Simulation summary

When orthorhombic Mg2HgSTe2 in Imm2 is calculated with MS2, the cell volume per atom is 30 Å^3/atom.

We ran PBEsol on TiSn in P63/mmc and found that its cell volume per atom is 21 Å^3/atom.

When zinc-blende CdSe in F-43m is calculated with r2SCAN, the cell volume per atom is 29 Å^3/atom. As measured, CdSe (P63mc) has a volume of 28.05 Å³/atom (diffraction).

When rhombohedral CuRhS2 in R-3m is calculated with r2SCAN-L, the cell volume per atom is 18 Å^3/atom.